Computed values

Within r2SCAN+U, TlMnCl3 (Pnma) is found to have an n-type DOS effective mass of 2.4 m0, a CB effective density of states at 300 K of 9.5e+19 cm⁻³, an energy difference from the first conduction band to the next with the same spin of 0.00 eV, a valence-band hole effective mass of 3.1 m0, a DOS effective mass m*<sub>DOS</sub> (holes) of 4.1 m0 and a 300 K effective density of valence-band states N<sub>V</sub> of 2.1e+20 cm⁻³.

Tl2PbZnF6 (R-3) was studied in r²SCAN, where its nearest-neighbour Zn–F distance equals 2.04 Å, its nearest-neighbour Pb–F distance equals 2.44 Å and its nearest-neighbour Tl–F distance equals 2.81 Å.

defect chalcopyrite cadmium indium selenide (I-4) was studied in r2SCAN+rVV10, where its G equals 16.2 GPa, its Young's modulus equals 41.8 GPa, its Poisson ratio (ν) equals 0.29, its D<sub>calc</sub> equals 5.46 g/cc, its bulk modulus (K) equals 33.4 GPa and its A<sub>U</sub> equals 1.4. As measured, CdIn2Se4 (I-4) has a density of 5.54 g/cm³ (β).

Within r²SCAN, Cs<sub>3</sub>Mo<sub>2</sub>O<sub>7</sub>Br (P6<sub>3</sub>/mmc) is found to have an atomic volume of 22.9 Å³/atom. In experiments on it, the volume is 22.49 Å³/atom (293 K, diffraction).

Ca<sub>3</sub>YRhO<sub>6</sub> (R-3c) was studied in r²SCAN, where its nearest-neighbour Rh–O distance equals 2.06 Å, its nearest-neighbour Y–O distance equals 2.26 Å and its nearest-neighbour Ca–O distance equals 2.38 Å.

Within r²SCAN, Ca<sub>2</sub>CoRhSn<sub>4</sub> (Amm2) is found to have an enthalpy of formation of -0.50 eV/atom.

Rb2CaCdP2 (Ibam) was studied in r2SCAN+rVV10, where its formation energy relative to the convex hull equals 0.0 meV/atom, its cohesive energy per atom equals 2.78 eV/atom and its D<sub>calc</sub> equals 3.62 g/cc.

La<sub>4</sub>N<sub>2</sub>Se<sub>3</sub> (C2/c) was studied in r2SCAN+rVV10, where its ratio of bulk to shear moduli (K/G) equals 2.04, its longitudinal sound velocity v<sub>L</sub> equals 4.33 km/s, its transverse speed of sound equals 2.36 km/s, its mean sound speed equals 2.63 km/s, its Θ<sub>D</sub> equals 267 K and its minimum lattice thermal conductivity equals 0.59 W m⁻¹ K⁻¹.

Mg3TaRh4 (Pmmm) was studied in r²SCAN, where its ε<sub>2</sub> at 0.5 eV excluding the intraband (Drude) term equals 44, its ε<sub>2</sub> at 0.75 eV excluding the intraband (Drude) term equals 48, its ε<sub>2</sub> at 1 eV excluding the intraband (Drude) term equals 29, its ε<sub>2</sub> at 1.25 eV excluding the intraband (Drude) term equals 27, its ε<sub>2</sub> at 1.5 eV excluding the intraband (Drude) term equals 27 and its ε<sub>2</sub> at 2 eV excluding the intraband (Drude) term equals 21.

Within r²SCAN, SrZnF5 (C2/c) is found to have a calculated E<sub>g</sub> (direct) of 0.22 eV.

Within r²SCAN, Y<sub>4</sub>RuZn<sub>3</sub> (P4/mmm) is found to have an atomic volume of 21.9 Å³/atom.

Within r2SCAN+rVV10, C24H28N2 (P-1) is found to have a second-order elastic constant C<sub>11</sub> of 18.0 GPa, a second-order elastic constant C<sub>12</sub> of 12.4 GPa, a second-order elastic constant C<sub>13</sub> of 5.8 GPa, a second-order elastic constant C<sub>22</sub> of 17.9 GPa, a second-order elastic constant C<sub>23</sub> of 8.0 GPa and a second-order elastic constant C<sub>33</sub> of 20.4 GPa.

Within r²SCAN, CmMnSbO (P4/nmm) is found to have an enthalpy of formation of -1.85 eV/atom.

Within r²SCAN, NaLi<sub>2</sub>VS<sub>4</sub> (I-42m) is found to have a magnitude of the Li quadrupole coupling constant of 0.062 MHz, a highest ν<sub>NQR</sub>(Li) of 0.031 MHz, an electric field gradient V<sub>zz</sub> at V of -0.27 ×10²¹ V/m², a quadrupole asymmetry parameter for vanadium of 0.00, a magnitude of the V quadrupole coupling constant of 0.336 MHz and a highest ν<sub>NQR</sub>(V) of 0.072 MHz.

Nb2Co2InSb (I-42d) was studied in GW (G0W0 from r2SCAN), where its calculated E<sub>g</sub> (direct) equals 0.91 eV, its QP weight at the VBM equals 0.74, its QP renormalization factor Z<sub>CBM</sub> equals 0.74, its calculated electronic band gap E<sub>g</sub> with SOC included equals 0.86 eV and its calculated min. direct gap (incl. SOC) equals 0.86 eV.

Hf<sub>2</sub>NbMn (P4/mmm) was studied in r²SCAN, where its largest sphere-integrated spin magnetic moment equals 3.67 μ_B.

Within r²SCAN, Ruddlesden–Popper Li<sub>2</sub>SrNb<sub>2</sub>O<sub>7</sub> (I4/mmm) is found to have an average atomic basin volume of lithium from Bader analysis of 3.2 Å^3, an average atomic basin volume of strontium from Bader analysis of 15.6 Å^3, an average atomic basin volume of niobium from Bader analysis of 8.8 Å^3 and an average atomic basin volume of oxygen from Bader analysis of 14.5 Å^3.

Ca<sub>2</sub>NbIr<sub>3</sub> (P6<sub>3</sub>/mmc) was studied in r²SCAN, where its electric field gradient V<sub>zz</sub> at Ca equals 2.06 ×10²¹ V/m², its quadrupole asymmetry parameter for calcium equals 0.00, its magnitude of the Ca quadrupole coupling constant equals 2.03 MHz, its highest ν<sub>NQR</sub>(Ca) equals 0.435 MHz, its electric field gradient V<sub>zz</sub> at Nb equals -14.6 ×10²¹ V/m² and its quadrupole asymmetry parameter for niobium equals 0.00.

Within r²SCAN, SrPdIn (Pnma) is found to have an electric field gradient V<sub>zz</sub> at Sr of 3.26 ×10²¹ V/m², a quadrupole asymmetry parameter for strontium of 0.04, a magnitude of the Sr quadrupole coupling constant of 24.0 MHz, a highest ν<sub>NQR</sub>(Sr) of 4.00 MHz, an electric field gradient V<sub>zz</sub> at In of -7.41 ×10²¹ V/m² and a quadrupole asymmetry parameter for indium of 0.18.

C<sub>16</sub>H<sub>13</sub>FO<sub>3</sub>S (P-1) was studied in r2SCAN+rVV10, where its enthalpy of formation equals -0.21 eV/atom.

Within r²SCAN, Ti2PdAl (P4/mmm) is found to have an electric field gradient V<sub>zz</sub> at Ti of 0.22 ×10²¹ V/m², a quadrupole asymmetry parameter for titanium of 0.14, a magnitude of the Ti quadrupole coupling constant of 1.29 MHz, a highest ν<sub>NQR</sub>(Ti) of 0.276 MHz, an electric field gradient V<sub>zz</sub> at Pd of -6.71 ×10²¹ V/m² and a quadrupole asymmetry parameter for palladium of 0.00.

Within r2SCAN+rVV10, TlOsBr<sub>6</sub> (C2/c) is found to have an Os-projected spin moment magnitude from a calculation with spin-orbit coupling of 1.50 μ_B.

Li6Pd2O7 (P-1) was studied in r2SCAN+SOC, where its SOC-corrected r2SCAN band gap equals 1.21 eV.

Within r2SCAN+rVV10, CsRb<sub>3</sub>Ag<sub>2</sub>As<sub>2</sub> (Pm) is found to have an average partial charge on cesium by Bader partitioning of 0.67 e, an average partial charge on rubidium by Bader partitioning of 0.73 e, an average partial charge on silver by Bader partitioning of -0.24 e and an average partial charge on arsenic by Bader partitioning of -1.19 e.